Calculated properties

Q: What does GFN1-xTB (tight binding) give for MoSSe [Cm] ((100) in-plane biaxial strain of +2.25%, no out-of-plane cell relaxation) (remark: doubtful: it relaxed to a cell whose proportions differ from the given one's by over 8%; without LO-TO splitting)?
A: The top zone-centre optical mode is 357 cm⁻¹.
As measured, MoSSe (P3m1) has a highest zone-centre phonon of 442 cm⁻¹ (film, 1 layer, 10 K, Raman).